r2SCAN meta-GGA run on Cu4RhTa (F-43m) finished: volume = 12.6 Å³ per atom
HSE06 hybrid DFT run on InNaTe2 (P-4m2) finished: volume = 38.3 Å³ per atom [measured: InNaTe2 (I4/mcm): volume = 31.53 Å³/atom (diffraction)]
r2SCAN+D3(BJ) run on Al2NP (P-4m2) finished: volume = 14.5 Å³ per atom
EAM (force field) run on Au3Ag4 (Immm), +1.2% uniaxial strain along [010] finished: volume = 16.8 Å³ per atom